Computed values

L21 Co2MnSi | GGA-PBEsol | formation energy -0.45 eV/atom; vs observed: formation enthalpy = -169 kJ/mol (at 298 K, by direct synthesis calorimetry)
gallium bismide (P63/mmc) | DFT-LDA | formation energy 0.12 eV/atom